{"compound": "(100)-oriented GaSrP surface", "space_group": "#62", "system": "thickness t = 10.8 Å", "method": "PBEsol", "calculated band gap [eV]": 0.00}
{"compound": "(110)-oriented AgBSe2 surface", "space_group": "#122", "system": "thickness t = 10.0 Å", "method": "r2SCAN", "calculated band gap [eV]": 1.94}
{"compound": "BiInCs2I6", "space_group": "#146", "method": "HSE06", "remark": "doubtful", "calculated band gap [eV]": 1.31}
{"compound": "(11-20)-oriented ZnK4Sb2 surface", "space_group": "#166", "system": "thickness t = 11.9 Å", "method": "r2SCAN", "calculated band gap [eV]": 1.02}
{"compound": "(11-20)-oriented ordered Ba0.8Ca0.2Te surface", "space_group": "#166", "system": "thickness t = 9.6 Å", "method": "PBEsol", "calculated band gap [eV]": 1.49}
{"compound": "(100)-oriented GaZrSe surface", "space_group": "#129", "system": "thickness t = 9.1 Å", "method": "HSE06", "calculated band gap [eV]": 0.00}
{"compound": "(110)-oriented WNbTa2C4 surface", "space_group": "#99", "system": "thickness t = 4.4 Å", "method": "HSE06", "calculated band gap [eV]": 0.00}
{"compound": "ordered Sn0.2Ge0.4Si0.4", "space_group": "#12", "method": "HSE06", "calculated band gap [eV]": 0.76}
{"compound": "Al3Co3Nb2TaLi3", "space_group": "#44", "method": "HSE06", "calculated band gap [eV]": 1.10}
{"compound": "Pt2Au2Cu3", "space_group": "P-1", "system": "(100) surface, 8.1 Å film", "method": "r2SCAN", "calculated band gap [eV]": 0.00}
{"compound": "(001)-oriented Ga12Mn surface", "space_group": "#204", "system": "thickness t = 7.5 Å", "method": "HSE06", "calculated band gap [eV]": 0.00}
{"compound": "(110)-oriented ordered CoGe0.2Si0.8 surface", "space_group": "#83", "system": "thickness t = 9.1 Å", "method": "HSE06", "calculated band gap [eV]": 0.00}
{"compound": "Pd3NbZr4", "system": "slab cut parallel to the (110) plane, ca. 7 Å thick, outermost palladium exchanged for nickel", "method": "HISS+SOC", "calculated band gap [eV]": 0.00}
{"compound": "(001)-oriented PtEuGe surface", "space_group": "#198", "system": "thickness t = 12.9 Å", "method": "HSE06", "calculated band gap [eV]": 0.00, "experiment": "bulk PtEuGe (P213): band gap = 0 eV (metallic, no gap)"}
{"compound": "Mg2GeSiN4", "space_group": "#31", "method": "PBEsol", "calculated band gap [eV]": 2.44}
{"compound": "Cu4MoTaTi6", "space_group": "#139", "method": "HSEsol", "calculated band gap [eV]": 0.00}
{"compound": "Pt3B2", "space_group": "#167", "method": "LDA", "calculated band gap [eV]": 0.00}
{"compound": "NiI3", "space_group": "#148", "method": "HSE06+D3(BJ)", "calculated band gap [eV]": 0.00}
{"compound": "(010)-oriented ordered Cd0.4Zn0.6S surface", "space_group": "#8", "system": "thickness t = 7.8 Å", "method": "HISS", "calculated band gap [eV]": 3.61}
{"compound": "SrB2C2", "space_group": "I4/mcm", "system": "(100) surface, 10.8 Å film", "method": "HISS", "calculated band gap [eV]": 2.05}
{"compound": "(001)-oriented BeLiN surface", "space_group": "#14", "system": "thickness t = 4.7 Å", "method": "N12", "calculated band gap [eV]": 1.14}
{"compound": "Ca4PtAu", "system": "(101) film, about 12 Å thick ({111} on the underlying cubic axes)", "method": "HSEsol+SOC", "calculated band gap [eV]": 0.00}
{"compound": "(100)-oriented GaIn3Sc2N6 surface", "space_group": "#12", "system": "thickness t = 9.6 Å", "method": "HSE06", "calculated band gap [eV]": 0.31}
{"compound": "(001)-oriented NbTaSc2Ge2 surface", "space_group": "#115", "system": "thickness t = 7.4 Å", "method": "HSEsol", "calculated band gap [eV]": 0.00}
{"compound": "La6NO5", "space_group": "C2/m", "system": "(010) surface, 16.3 Å film", "method": "HSEsol", "calculated band gap [eV]": 0.00}
{"compound": "(101)-oriented ordered Ta2Ge0.5Si0.5 surface", "space_group": "#124", "system": "thickness t = 3.9 Å", "method": "HSE06", "calculated band gap [eV]": 0.00}
{"compound": "(11-20)-oriented Al5Ni2Co2Ru surface", "space_group": "#8", "system": "thickness t = 4.1 Å", "method": "r2SCAN", "calculated band gap [eV]": 0.00}
{"compound": "(100)-oriented Ni5Mg surface", "space_group": "#65", "system": "thickness t = 10.7 Å", "method": "HSE06", "calculated band gap [eV]": 0.00}
{"compound": "(100)-oriented ordered PdSe0.5S1.5 surface", "space_group": "#4", "system": "thickness t = 11.5 Å", "method": "MS-PBEl", "calculated band gap [eV]": 0.39}
{"compound": "(101)-oriented Sn4Ag surface", "space_group": "#125", "system": "thickness t = 8.8 Å", "method": "LDA", "calculated band gap [eV]": 0.00}
{"compound": "In2SrBaP2", "space_group": "#74", "method": "HSE06", "calculated band gap [eV]": 0.00}
{"compound": "(100)-oriented ordered Cd0.5Zn0.5Se surface", "space_group": "#31", "system": "thickness t = 8.2 Å", "method": "PBEsol", "calculated band gap [eV]": 1.79, "experiment": "bulk Cd0.5Zn0.5Se (alloy, F-43m): band gap = 2.1 eV (experimental value quoted from Adachi's 2009 compilation)"}